At the DFT-r2SCAN level, the Nb-Cr-Rh compound Nb2CrRh in P4/mmm (remark: metallic, and in good metals electrons carry most of the heat) shows a Pugh ratio (K/G) of 3.61, a longitudinal elastic wave velocity (v_l) of 5.77 km/s, a transverse elastic wave velocity v_t of 2.59 km/s, an average sound velocity of 2.93 km/s, a θ_D of 351 K and a minimum phonon thermal conductivity of 0.99 W/mK.
According to DFT-r2SCAN, DyMnGa in P-62m (remark: metallic, and in good metals electrons carry most of the heat) has a Pugh ratio (K/G) of 1.42, a longitudinal elastic wave velocity (v_l) of 4.32 km/s, a transverse elastic wave velocity v_t of 2.60 km/s, an average sound velocity of 2.88 km/s, a θ_D of 314 K and a minimum phonon thermal conductivity of 0.71 W/mK.
According to DFT-r2SCAN, KOH·H2O in P2_1/c has a Pugh ratio (K/G) of 2.29, a longitudinal elastic wave velocity (v_l) of 4.71 km/s, a transverse elastic wave velocity v_t of 2.47 km/s, an average sound velocity of 2.77 km/s, a θ_D of 379 K and a minimum phonon thermal conductivity of 1.1 W/mK.
According to DFT-r2SCAN, Mg9Si5 (magnesium silicide) in R32 has a Pugh ratio (K/G) of 1.49, a longitudinal elastic wave velocity (v_l) of 7.27 km/s, a transverse elastic wave velocity v_t of 4.32 km/s, an average sound velocity of 4.79 km/s, a θ_D of 530 K and a minimum phonon thermal conductivity of 1.2 W/mK.
At the DFT-r2SCAN level, Nb4BC2 in Cmcm (remark: metallic, and in good metals electrons carry most of the heat) shows a Pugh ratio (K/G) of 1.86, a longitudinal elastic wave velocity (v_l) of 7.66 km/s, a transverse elastic wave velocity v_t of 4.29 km/s, an average sound velocity of 4.77 km/s, a θ_D of 610 K and a minimum phonon thermal conductivity of 1.7 W/mK.
According to DFT-r2SCAN, TbNiBC in P4/nmm (remark: metallic, and in good metals electrons carry most of the heat) has a Pugh ratio (K/G) of 1.82, a longitudinal elastic wave velocity (v_l) of 5.99 km/s, a transverse elastic wave velocity v_t of 3.37 km/s, an average sound velocity of 3.75 km/s, a θ_D of 486 K and a minimum phonon thermal conductivity of 1.3 W/mK.
At the DFT-r2SCAN level, LaPaN2Te in I4mm shows a Pugh ratio (K/G) of 2.17, a longitudinal elastic wave velocity (v_l) of 4.11 km/s, a transverse elastic wave velocity v_t of 2.19 km/s, an average sound velocity of 2.45 km/s, a θ_D of 264 K and a minimum phonon thermal conductivity of 0.62 W/mK.
According to r2SCAN+rVV10, AlSnSe2 in I4/mcm (remark: metallic, and in good metals electrons carry most of the heat) has a Pugh ratio (K/G) of 2.72, a longitudinal elastic wave velocity (v_l) of 3.51 km/s, a transverse elastic wave velocity v_t of 1.74 km/s, an average sound velocity of 1.95 km/s, a θ_D of 196 K and a minimum phonon thermal conductivity of 0.44 W/mK.
According to DFT-r2SCAN, Ba2Au2Zn3 in C2/m (remark: metallic, and in good metals electrons carry most of the heat) has a Pugh ratio (K/G) of 2.97, a longitudinal elastic wave velocity (v_l) of 2.98 km/s, a transverse elastic wave velocity v_t of 1.44 km/s, an average sound velocity of 1.61 km/s, a θ_D of 164 K and a minimum phonon thermal conductivity of 0.38 W/mK.
As measured, TiSe2 (hexagonal layered, charge density wave state, P-3m1) has a Debye temperature of 251 K (powder, calorimetric, heat capacity). At the r2SCAN+rVV10 level, TiSe2 in R-3m (remark: metallic, and in good metals electrons carry most of the heat) shows a Pugh ratio (K/G) of 1.99, a longitudinal elastic wave velocity (v_l) of 3.39 km/s, a transverse elastic wave velocity v_t of 1.86 km/s, an average sound velocity of 2.07 km/s, a θ_D of 218 K and a minimum phonon thermal conductivity of 0.49 W/mK.
According to DFT-r2SCAN, SrSnO3 in Cmcm has a Pugh ratio (K/G) of 1.79, a longitudinal elastic wave velocity (v_l) of 6.25 km/s, a transverse elastic wave velocity v_t of 3.53 km/s, an average sound velocity of 3.93 km/s, a θ_D of 494 K and a minimum phonon thermal conductivity of 1.3 W/mK.
According to DFT-r2SCAN, the Y-Pd-Ag-Ga compound Y2PdAgGa4 in Amm2 (remark: metallic, and in good metals electrons carry most of the heat) has a Pugh ratio (K/G) of 1.69, a longitudinal elastic wave velocity (v_l) of 4.84 km/s, a transverse elastic wave velocity v_t of 2.78 km/s, an average sound velocity of 3.09 km/s, a θ_D of 346 K and a minimum phonon thermal conductivity of 0.82 W/mK.